Zn2GeSe4 [I-4] (light: 520, lifetime: 1, gap: HSE06, bands: semilocal) was studied in HSE06, with r2SCAN's spin-orbit correction, where its theoretical absorber band gap in the cell equals 1.92 eV.
LiCu5Al6Te12 [C2] (light: 520, lifetime: 1, gap: HSE06, bands: semilocal) was studied in HSE06, with r2SCAN's spin-orbit correction, where its theoretical absorber band gap in the cell equals 2.18 eV.
Within HSE06, with r2SCAN's spin-orbit correction, LiHg2InS4 [I-42m] (light: 638, lifetime: 1, gap: HSE06, bands: semilocal) is found to have a theoretical absorber band gap in the cell of 1.78 eV.
ZnInPTe [P3m1] (light: sun, lifetime: 1, gap: HSE06, bands: semilocal) was studied in HSE06, with r2SCAN's spin-orbit correction, where its theoretical absorber band gap in the cell equals 1.08 eV.
HgIn2Te3I2 [C2] (light: sun, lifetime: 1, gap: HSE06, bands: semilocal) was studied in HSE06, with r2SCAN's spin-orbit correction, where its theoretical absorber band gap in the cell equals 1.66 eV.
Within HSE06, with r2SCAN's spin-orbit correction, ZnGa4As4S [R3m] is found to have a theoretical absorber band gap in the cell of 1.25 eV.
Within HSE06, with r2SCAN's spin-orbit correction and a shift set by hand, ordered Hg0.25Zn0.75Se [I-42m] (light: lamp, lifetime: 1, gap: HSE06, bands: semilocal, shift: 0.18) (remark: with an input set by hand) is found to have a theoretical absorber band gap in the cell of 1.74 eV.
CdGeN2 [I-42d] (light: 520, lifetime: 1, gap: G0W0, bands: semilocal) was studied in G₀W₀@r2SCAN, with r2SCAN's spin-orbit correction, where its theoretical absorber band gap in the cell equals 2.14 eV.
ordered AgIn0.5Al0.5Te2 [I-4] (light: sun, lifetime: 1, gap: HSE06, bands: semilocal) was studied in HSE06, with r2SCAN's spin-orbit correction, where its theoretical absorber band gap in the cell equals 1.34 eV.
Bi2Mg10Te7 [C2] (light: 520, lifetime: 1, gap: HSE06, bands: semilocal) was studied in HSE06, with r2SCAN's spin-orbit correction, where its theoretical absorber band gap in the cell equals 1.91 eV.
Within HSE06, with r2SCAN's spin-orbit correction and a shift set by hand, ordered Cd0.25Zn0.75SiAs2 [P-4] (light: 638, lifetime: 1, gap: HSE06, bands: semilocal, shift: 0.16) (remark: with an input set by hand) is found to have a theoretical absorber band gap in the cell of 1.89 eV.
MgGa2SiAs4 [I-42m] (light: sun, lifetime: 1, gap: HSE06, bands: semilocal) was studied in HSE06, with r2SCAN's spin-orbit correction, where its theoretical absorber band gap in the cell equals 1.54 eV.
Within G₀W₀@r2SCAN, with r2SCAN's spin-orbit correction, TaOI2Br [C2/m] (light: lamp, lifetime: 1, gap: G0W0, bands: semilocal) is found to have a theoretical absorber band gap in the cell of 2.46 eV.
Within HSE06, with r2SCAN's spin-orbit correction, ordered GaSe0.5S0.5 [R3m] (light: 405, lifetime: 1, gap: HSE06, bands: semilocal) is found to have a theoretical absorber band gap in the cell of 2.15 eV.
MgGaAlSnAs4 [I-4] (light: sun, lifetime: 1, gap: HSE06, bands: semilocal) was studied in HSE06, with r2SCAN's spin-orbit correction, where its theoretical absorber band gap in the cell equals 1.48 eV.
monoclinic GeAs was studied in HSE06, with r2SCAN's spin-orbit correction, where its theoretical absorber band gap in the cell equals 0.94 eV. When it is measured, the band gap is 0.8 eV (monoclinic layered, single crystal, 77 K, scanning tunnelling spectroscopy).
Within HSE06, with r2SCAN's spin-orbit correction, MgSb2S4 [Pnma] (light: 520, lifetime: 1, gap: HSE06, bands: semilocal) is found to have a theoretical absorber band gap in the cell of 1.89 eV.
Li2AgAsS4 [I-4] (light: 520, lifetime: 1, gap: HSE06, bands: semilocal, shift: -0.45) was studied in HSE06, with r2SCAN's spin-orbit correction and a shift set by hand (remark: with an input set by hand), where its theoretical absorber band gap in the cell equals 2.21 eV.